Calculated properties

formula & space group & system & theory & remark & result & expt. \\
\hline
ScIn$_{2}$ & P6/mmm & - & HSE & - & electronic density of states near the Fermi level (within about 0.2 eV) 0.394 states/eV per atom; average Fermi velocity 5.819 10⁵ m/s & - \\
zincblende BP & - & uniaxial [001] strain of -3.6% & GGA-PBEsol & - & lowest optical phonon frequency at Γ (imaginary shown as negative) 825.6 1/cm; average lattice thermal conductivity at room temperature 543.5 W m-1 K-1; κ$_{ph}$(300 K) perpendicular to the c axis 546.2 W m-1 K-1; lattice thermal conductivity parallel to c (300 K) 538.1 W m-1 K-1; isotopically pure lattice thermal conductivity κ$_{pure}$ at room temperature, averaged over x, y and z 614.1 W m-1 K-1 & unstrained BP (F-43m): thermal conductivity = 350 W/(m K) (300 K); unstrained BP (cubic, F-43m): thermal conductivity = 500 W/(m K) (298 K) \\
Rb4HFBr2 & #10 & - & r²SCAN & - & total (electronic + ionic) dielectric constant 6 & - \\
B2 CoAl & Pm-3m & +1.5% shear, axes [001] and [110] & MEAM (force field) & - & elastic strain energy 1.142 meV per atom; shear component of the stress tensor 2.090 GPa & - \\
NaAlAsH & P6$_{3}$mc & uniaxial [11-20] strain of +1% & GGA-PBEsol & - & lowest optical phonon frequency at Γ (imaginary shown as negative) 57.83 1/cm; average electronic part of the relative permittivity 6.700; long-wavelength index of refraction (isotropic average) 2.588 & - \\
MgPdF$_{6}$ & Fm-3m & - & r²SCAN & doubtful & hole conductivity effective mass (directional harmonic mean) 3.182 m_e & - \\
Mn$_{3}$ZnC & Pm-3m & -1.2% (110) biaxial strain & r²SCAN & - & cell volume per atom 12 Å³ per atom & - \\
NiCr2SnO6 & R3 & - & GGA-PBEsol & - & cell volume per atom 10 Å³ per atom & - \\
AuPS2 & Pm & +2% biaxial strain in the (100) plane & r2SCAN+D4 & - & elastic strain energy 6.647 meV per atom; ⟨σ$_{∥}$⟩ (tension positive) 2.341 GPa & - \\
WTi$_{5}$ & R32 & - & GGA-PBEsol & without LO-TO splitting & highest optical phonon frequency at Γ 303 1/cm & - \\
Zn$_{3}$Si$_{2}$GeP$_{6}$ & C2 & - & B3LYP & - & polycrystalline shear modulus in the Voigt-Reuss-Hill approximation 56.01 GPa; Young's modulus (Voigt–Reuss–Hill average) 136.1 GPa; highest zone-center phonon frequency of the computed cell 481.6 1/cm; mixing energy relative to ZnGeP$_{2}$ and ZnSiP$_{2}$ in the P-4m2 structure -0.509 meV per atom; VRH Poisson's ratio 0.215; aggregate compressional wave velocity V$_{P}$ 6.624 km/s & - \\
SnMoTe$_{4}$ & P-6m2 & at the lattice parameters of TiMoTe$_{4}$ & rVV10 & - & electronic density of states near the Fermi level (within about 0.2 eV) 0.428 states/eV per atom & - \\